Q: What does DFT (LDA) give for rock salt ScN?
A: The volume is 10.8 Å³ per atom.
When ScN (Fm-3m) is measured, the volume is 10.94 Å³/atom (diffraction).

Task: estimate the DFT (PBE) result for Fe2AlB2 MAB phase (+1.6% biaxial strain in (001), no Poisson relaxation).
Answer: density of states within about 0.2 eV of the Fermi level 0.392 states/eV per atom, spin polarisation near the Fermi level -8.43 %, largest spin moment on one atom 1.374 μB and mean in-plane stress, positive in tension 7.979 GPa
Experimentally, Fe2AlB2 (Cmmm) has an ordered moment of 1.3 μB (for Fe, at 8 K, by neutron diffraction, on a powder).

Task: estimate the DFT (PBE) result for beta-pyrochlore CsW2O6 (-1% (001) biaxial strain).
Answer: density of states within about 0.4 eV of the Fermi level 0.506 states/eV per atom, energy relative to the unstrained cell 2.669 meV/atom and mean in-plane stress, positive in tension -2.502 GPa

Q: What does revPBE give for trigonal Zr2Si4CGe5 (#156)?
A: The density of states within about 0.4 eV of the Fermi level is 0.602 states/eV per atom.

Q: What does PBE+SOC give for a 2D slab of GeBr2?
A: The theoretical smallest direct gap is 2.808 eV.

Q: What does HSE06@PBE give for rhombohedral barium aluminum tin oxide (BaAl2SnO6) (#155)?
A: The theoretical band gap is 1.71 eV.

Task: estimate the DFT (PBE) result for monoclinic V9Ga8Al4 intermetallic (#12).
Answer: volume 15.5 Å³ per atom

Q: What does DFT (PBE) give for monoclinic iron palladium nickel boride (Fe2PdNiB4) (#6) (remark: doubtful)?
A: The density of states within about 0.2 eV of the Fermi level is 0.305 states/eV per atom.

Q: What does DFT (PBEsol) give for chalcopyrite LiInSe2?
A: The volume is 25.8 Å³ per atom.

Task: estimate the DFT (PBEsol) result for rhombohedral CoCu3 intermetallic (#166) (-4.5% biaxial strain in (11-20), no Poisson relaxation).
Answer: density of states within about 0.2 eV of the Fermi level 0.655 states/eV per atom, mean Fermi velocity 4.188 10⁵ m/s, spin polarisation near the Fermi level -44.22 %, largest spin moment on one atom 1.318 μB, energy relative to the unstrained cell 66.02 meV/atom and mean in-plane stress, positive in tension -24.04 GPa

Task: estimate the DFT (PBE) result for tetragonal hafnium niobium oxide (HfNb3O8) (#121).
Answer: volume 10.9 Å³ per atom

Task: estimate the DFT (PBEsol) result for tetragonal Cd4SeTe3 (#115).
Answer: hole mass (harmonic mean over directions) 0.138 m_e, shear modulus (Hill average) 14.49 GPa, Young's modulus (Hill average) 39.17 GPa, elastic constant C11 68.54 GPa and elastic constant C12 26.85 GPa

Q: What does PBE+D4 give for orthorhombic sodium copper chloride (NaCuCl2) (#38) (remark: doubtful: it includes the strain energy of another functional's geometry)?
A: The formation energy is -1.04 eV per atom.

Q: What does DFT (PBEsol) give for monoclinic scandium indium gallium nitride (ScIn3Ga2N6) (#8)?
A: The volume is 13.8 Å³ per atom.

Task: estimate the rSCAN result for GeSiCSn (P3m1) (remark: doubtful: it includes the strain energy of another functional's geometry).
Answer: formation energy 0.37 eV per atom

Q: What does SevenNet-l3i5 (machine-learned potential) give for tetragonal TaSbS5 (#107) (remark: without LO-TO splitting)?
A: The highest zone-center phonon frequency is 424 cm⁻¹.

Task: estimate the SCAN result for L12 NbCo3 (-1% (001) biaxial strain).
Answer: density of states within about 0.2 eV of the Fermi level 0.704 states/eV per atom and mean Fermi velocity 3.024 10⁵ m/s

Q: What does optB88-vdW give for Sc5InN6 (Cmmm) (+1.5% biaxial strain in the (100) plane, other dimensions held) (remark: doubtful)?
A: The hole mass (harmonic mean over directions) is 0.342 m_e.

Q: What does DFT (PBEsol) give for EuCaTi2O6 (P4/mmm)?
A: The density is 5.531 g/cm³, the mean distance to the nearest neighbour is 2.088 Å, the lattice constant a is 3.862 Å, the lattice constant c is 7.725 Å and the mean distance from the Ca site to its 12 nearest neighbours is 2.733 Å.

Task: estimate the mBJ result for rhombohedral MgZn3S3Se (#160) (uniaxial [1-100] strain of +0.5%).
Answer: mean electron effective mass 0.27 electron masses

Task: estimate the DFT (r2SCAN) result for In2NP (P3m1) (+1.6% biaxial strain in the (10-10) plane).
Answer: lattice constant c 6.479 Å, density 5.495 g/cm³, mean distance to the nearest neighbour 2.283 Å, shortest distance from N to its first shell of neighbours 2.187 Å, longest distance from N to its first shell of neighbours 2.315 Å and strain normal to the (10-10) plane -1.439 %

Task: estimate the DFT (PBE) result for orthorhombic thulium nickel carbide (Tm4Ni2C5) (#25).
Answer: lattice constant a 3.563 Å, lattice constant b 11.48 Å and lattice constant c 3.659 Å

Task: estimate the MS2 result for orthorhombic InOBr (#59) (uniaxial [010] strain of +1.5%).
Answer: theoretical smallest direct gap 2.499 eV

Task: estimate the SCAN result for Ti3PdSi4 (Pm).
Answer: density of states within about 0.2 eV of the Fermi level 0.597 states/eV per atom